First-principles data

MoAl5 (P6_322, hexagonal) was studied in DFT (r2SCAN), where its average volume per atom equals 15.1 Å^3/atom. In the lab, it shows a volume of 15.43 Å³/atom (diffraction).
Within DFT-PBEsol, delta-Pd2Al3 (P-3m1, trigonal) (+1.5% (11-20) biaxial strain) is found to have a density of states within about 0.2 eV of the Fermi energy of 0.236 states/eV per atom and an average of the two in-plane principal stresses (tension taken as positive) of 3.563 GPa.
Within HSE06+D3(BJ), InGa2Al2As5 (I-4m2, tetragonal) (+3% (001) biaxial strain) is found to have a calculated bandgap energy of 1.12 eV.
Within SevenNet-0 (machine-learned potential), InGa2N3 (Cm, monoclinic) (-1% (100) biaxial strain) is found to have an energy relative to the unstrained structure of 2.139 meV per atom and an average of the two in-plane principal stresses (tension taken as positive) of -2.636 GPa.
Zn2NCl (P3m1, trigonal) (+3% (0001) biaxial strain) was studied in SevenNet-0+D3(BJ) (machine-learned potential), where its average volume per atom equals 17.8 Å^3/atom.
Within Stillinger-Weber (force field), Zn3SeTe2 (Imm2, orthorhombic) is found to have a G_Hill of 28.26 GPa, a Young's modulus E in the Hill approximation of 74.61 GPa, a Poisson's ratio from the Hill-averaged bulk and shear moduli of 0.320, a v_L (polycrystal) of 4.386 km s⁻¹, a transverse wave speed c_T in a polycrystalline solid of 2.257 km s⁻¹ and a θ_D from the mean sound velocity of 252.5 K.
Within PET-OMAD-S (machine-learned potential), ZnSnO3 (R3c, rhombohedral) (-3.6% (0001) biaxial strain) is found to have an average volume per atom of 10.9 Å^3/atom.
Within DFT (r2SCAN), Hg3Zn2CdS3Se3 (P31m) is found to have a ΔE_f of -0.54 eV per atom.
Cd3ZnTe4 (Pm, monoclinic) was studied in DFT-PBEsol, where its ΔE_f equals -0.36 eV per atom.
ZrSiO4 (F-43m, cubic) was studied in DFT (LDA), where its calculated direct gap E_g,dir equals 4.845 eV.
Within hybrid DFT (HSE06), K2VAsO6 (Fm-3m, cubic) (P = 9 GPa) is found to have a calculated direct gap E_g,dir of 1.865 eV.
SnSiO3 (Pm-3m) was studied in revPBE, where its ΔE_f equals -1.55 eV per atom.
CuO (P4/nmm) was studied in rev-vdW-DF2, where its ΔE_f equals -0.55 eV per atom. Experiment gives CuO (tenorite, C2/c) a formation enthalpy of -165.3 kJ/mol (298 K).
6H-SiC (P63mc) (started as P63mc (form 2)) was studied in EDIP (force field), where its ΔE relative to R3m equals 0.00 meV per atom.
Within DFT-PBE, Sr2ZrTiO6 (P4/mmm, tetragonal) is found to have a min. optical phonon freq. at Γ (imag. as negative) of -273.6 cm-1.
A sheet of MoTe2 was studied in MS2, where its density of states within about 0.4 eV of the Fermi energy equals 0.247 states/eV per atom.
Within WC, HfWN2 (P-6m2, hexagonal) (remark: doubtful: it includes the strain energy of another functional's geometry) is found to have a ΔE_f of -1.30 eV per atom.
Hf3Ge (Pm-3n, cubic) (at the lattice parameters of Nb3Ge) was studied in DFT (r2SCAN), where its calculated bandgap energy equals 0.00 eV. As measured, unstrained Hf3Ge (P42/n) has a band gap of 0 eV (metallic, no gap).
anatase TiO2 (I41/amd) was studied in PET-OMat-S (machine-learned potential) (remark: without LO-TO splitting), where its highest phonon wavenumber at q = 0 (without LO–TO splitting) equals 605 cm-1. In experiments on it, the highest zone-centre phonon is 639 cm⁻¹ (anatase, powder, Raman).
Within DFT-PBE, ZrMoS5 (Pm, monoclinic) is found to have a ΔE_f of -0.58 eV per atom.
A 2D sheet of GdYBr6 (biaxial strain ε_∥ = +1%) was studied in hybrid DFT (HSE06), where its maximum local spin moment equals 6.864 μ_B.
Within DFT-PBE, AlCu (Pm-3m) is found to have a density of states within about 0.2 eV of the Fermi energy of 0.339 states/eV per atom, a ⟨v_F⟩ of 9.041 10⁵ m/s and a ΔE relative to P-1 of 68.91 meV per atom.
Within PBE+D3(BJ), 1T-PtSe2 (P-3m1) (-1% uniaxial strain along [0001]) is found to have a calculated bandgap energy of 0.00 eV. Experiment gives PtSe2 (1T, P-3m1) a band gap of 0.62 eV (film, bilayer, scanning tunneling spectroscopy).
Within PBE+U, Sr2MnSeO6 (C2/m, monoclinic) is found to have a maximum local spin moment of 4.500 μ_B.
WVS3Se (P3m1, trigonal) (+3% [11-20] uniaxial strain) was studied in DFT (r2SCAN), where its density of states within about 0.2 eV of the Fermi energy equals 0.098 states/eV per atom, its spin polarization around the Fermi energy equals -53.41 % and its maximum local spin moment equals 1.007 μ_B.
Within PET-OMAD-S+D3(BJ) (machine-learned potential), LiSbS3 (R3c, rhombohedral) is found to have an average volume per atom of 19.0 Å^3/atom.
Within optB86b-vdW, Mo3ReS5Se3 (Pm, monoclinic) (+0.75% (001) biaxial strain) is found to have a density of states within about 0.4 eV of the Fermi energy of 0.270 states/eV per atom.
Within DFT-PBE, GaInN2 (P3m1, trigonal) is found to have an average volume per atom of 13.9 Å^3/atom.
EuCa9Mg5As10 (Cm, monoclinic) was studied in PBE+U, where its lattice parameter along the a axis equals 21.75 Å, its b equals 4.334 Å, its lattice parameter c equals 14.34 Å and its lattice parameter β (conventional cell) equals 110.1 degrees.
InGa3Se2S2 (P3m1, trigonal) (-1.5% [1-100] uniaxial strain) was studied in DFT (LDA), where its energy relative to the unstrained structure equals 1.450 meV per atom and its uniaxial stress (tension positive) equals -1.347 GPa.
Within DFT-PBE, HfNbCN (R3m) is found to have a ΔE_f of -1.12 eV per atom.
WMoSe2Te2 (Pm, monoclinic) (+1% [100] uniaxial strain) was studied in DFT (LDA), where its density of states within about 0.4 eV of the Fermi energy equals 0.322 states/eV per atom.